Computed values

At the GGA-PBEsol level, TiMo2 (space group Fmmm) shows a volume of 15.4 Å³/atom.
According to GGA-PBE, WSO6 (space group #123) has a volume of 12.7 Å³/atom.
According to DFT-LDA, hexagonal indium nitride has a volume of 14.9 Å³/atom. Experimentally, it has a volume of 15.39 Å³/atom (diffraction).
At the GGA-PBE level, InBi (space group F-43m) shows a volume of 40.2 Å³/atom. When InBi (P4/nmm) is measured, the volume is 29.88 Å³/atom (diffraction).
At the r²SCAN level, LiH2OCl (space group #63) ((100) in-plane biaxial strain of +1.5%) shows a volume of 11.3 Å³/atom. In the lab, unstrained LiH2OCl (Cmcm) shows a volume of 11.10 Å³/atom (diffraction).
At the DFT-LDA level, half-Heusler niobium iron antimonide shows a volume of 16.8 Å³/atom.
According to GGA-PBEsol, Ni3SeO6 (space group #146) ((10-10) in-plane biaxial strain of +1%) (remark: not the ground state) has a volume of 9.7 Å³/atom.
At the PET-OMat-S (machine-learned potential) level, FeCu3Co4Mn4Ni4 (space group #107) (under 2.5 GPa) shows a volume of 11.4 Å³/atom.
At the PET-OMat-S (machine-learned potential) level, Sn3SiO8 (space group P2) (+3% uniaxial strain along [100]) shows a volume of 11.3 Å³/atom.
According to MACE-MPA-0 (machine-learned potential), Ga5AlP5As (space group #8) has a volume of 21.2 Å³/atom.
At the GGA-PBEsol level, Li4Ag2ZnGe (space group #160) (+1.5% [0001] uniaxial strain) shows a volume of 14.9 Å³/atom.
According to GGA-PBEsol, In3Ga2P4As (space group #160) has a volume of 23.8 Å³/atom.
According to CHGNet 0.3.0+D3(BJ) (machine-learned potential), indium monoselenide (space group #160) ((0001) in-plane biaxial strain of +0.75%) has a volume of 29.3 Å³/atom.
According to GGA-PBEsol, Al7N2P3As2 (space group #8) has a volume of 17.5 Å³/atom.
According to PBE+D3(BJ), Mo2SSe3 (space group P3m1) (+3.6% uniaxial strain along [0001]) has a volume of 19.7 Å³/atom.
According to rev-vdW-DF2, WReSe4 (space group #187) has a volume of 20.3 Å³/atom.